DFT results

Formula, Symmetry, System, Theory, Remark, Result, experiment
Hf3C2N, P-3m1, -, DFT (r2SCAN), -, net magnetization 0.0 μB per atom, -
Y3Zn2Al2Ge4As, R3m, (01-18) surface, DFT (r2SCAN), -, surface formation energy 0.7 J/m^2, -
GaV(BO₃)₂, R-3, -, DFT (r2SCAN), -, average volume per atom 9 Å3/atom, -
HfTa₂Te₂, I4mm, -, r²SCAN+rVV10, -, net magnetization 0.0 μB per atom, -
Sb₂Te₂Se, P-3m1, -, r²SCAN+rVV10, -, net magnetization 0.0 μB per atom, -
SiB, P6₃/mmc, -, time-dependent r²SCAN, -, main peak position of the TDDFT energy-loss function 20.8 eV, -
VF2, Pmn21, -, r²SCAN+U, -, average volume per atom 13 Å3/atom, VF2 (P42/mnm): volume = 12.44 Å³/atom (diffraction)
AlSb, F-43m, temperature: 300, hybrid DFT (HSE06), -, "lattice thermal conductivity along the c axis at room temperature (BTE, HSE06) 60.69 W/m·K", "thermal conductivity = 57 W/(m K) (zincblende, 298 K)"
ZnBe₂Se₃, Imm2, -, r²SCAN+rVV10, -, calculated bandgap energy 2.9 eV, -
CsKI₂, P4/mmm, gap: G0W0, G0W0 from r²SCAN, -, calculated minimum direct G0W0 band gap without excitonic effects 6.29 eV, -
Li₅Ni₄GaTi₂O₁₂, C2, (021) facet, DFT (r2SCAN), may be polar, surface formation energy 1.3 J/m^2, -
Ca₂Te₇O₁₆, C2, -, hybrid DFT (HSE06), -, average volume per atom 17 Å3/atom, -
Si₂C, P4₃2₁2, (100) facet, DFT (r2SCAN), may be polar, surface formation energy 1.7 J/m^2, -
CdIn, P63/mmc, (11-20) surface, r²SCAN+rVV10, -, surface formation energy 0.6 J/m^2, -
CsReO₄, R3, -, PBE0, -, optical dielectric constant 2.28; lowest optical phonon frequency ω_opt(Γ) -9 cm⁻¹; frequency of the highest optical mode at the Γ point (LO–TO splitting included) 1035 cm⁻¹, -
CsVO₃, Pbcm, -, r²SCAN+U, -, mass density 3.96 g/cm3; E_hull (compound itself excluded from the hull) -23 meV atom⁻¹, -
dibasic lead sulfate (Pb₃O₂(SO₄)), P2₁/m, (001) facet, DFT (r2SCAN), -, surface formation energy 0.3 J/m^2, -
AgGaSi2As4, I-4, "temperature: 300, grain: 50", "Boltzmann equation in PET-MAD, on a structure that the potential relaxed and DFT didn't", -, "mean lattice thermal conductivity κL at room temperature (BTE, machine learning potential) 7.03 W/m·K; maximum directional lattice thermal conductivity κ_lat at room temperature (BTE with MLIP force constants) 7.84 W/m·K; min. principal κL (300 K, BTE, MLIP) 5.41 W/m·K; ratio of largest to smallest principal lattice thermal conductivity at room temperature from the phonon Boltzmann equation with a machine-learnt potential 1.45; isotopically pure mean κL at room temperature (MLIP, BTE) 7.10 W/m·K; average fractional linewidth Γ/ω at room temperature from the phonon BTE with an ML potential 0.97 %", -
SrWO₂N, Pmma, (011) facet, DFT (r2SCAN), -, surface formation energy 1.4 J/m^2, -
LaSiN₂H, Pca2₁, (100) facet, DFT (PBEsol), -, surface formation energy 1.4 J/m^2, -
Y₃CCl, C2/m, -, DFT (r2SCAN), -, average volume per atom 22 Å3/atom, -
BeAl₄B₇, P-6m2, -, DFT (r2SCAN), -, net magnetization 0.0 μB per atom, -
LiCuBe₇, I4₁md, -, DFT (r2SCAN), -, shear modulus 133 GPa; modulus of elasticity 284 GPa, -
NaZnSnSb, P21, -, DFT (r2SCAN), -, enthalpy of formation -0.2 eV atom⁻¹, -
BaCuO₂, Cmcm, -, r²SCAN+U, without scattering by spins, "a-axis lattice thermal conductivity κ_lat at room temperature (r2SCAN+U, phonon BTE) 4.12 W/m·K; lattice contribution to the thermal conductivity along b at room temperature (Peierls–Boltzmann equation, r2SCAN with a Hubbard U correction) 4.81 W/m·K; κph ∥ c (300 K, BTE, r2SCAN with Hubbard U) 7.93 W/m·K; largest eigenvalue of κ_lat (r2SCAN+U, phonon BTE, T = 300 K) 7.93 W/m·K; directionally averaged isotopically pure lattice thermal conductivity κ_lat at room temperature from the Boltzmann transport equation with r²SCAN+U 5.64 W/m·K", -
RbBa₂Al₅Si₃O₁₆, P1, (11-1) facet, DFT (r2SCAN), may be polar, surface formation energy 1.3 J/m^2, -
La₃PdGa₃Si₂, P-62m, (21-31) facet, DFT (r2SCAN), -, surface formation energy 1.2 J/m^2, -
HgS, Pnma, -, r²SCAN+D4, -, net magnetization 0.0 μB per atom, -
Be₂GaF₇, R-3, (02-21) facet, DFT (r2SCAN), -, surface formation energy 0.7 J/m^2, -
zinc-blende InAs, F-43m, -, r²SCAN+rVV10, -, mass density 5.60 g/cm3; E_hull (compound itself excluded from the hull) -274 meV atom⁻¹; cohesive energy 3.21 eV atom⁻¹, "density = 5.668 g/cm³ (sphalerite, 300 K, X-ray density), cohesive energy = 2.82 eV per atom (enthalpy of atomisation)"
CsDySb₂Te₅, Pnma, -, r²SCAN+rVV10, -, mass density 5.83 g/cm3; E_hull (compound itself excluded from the hull) 28 meV atom⁻¹, -
Cd2Hf2(CN2)3N2, R-3m, -, hybrid DFT (HSE06), -, calculated bandgap energy 3.7 eV, -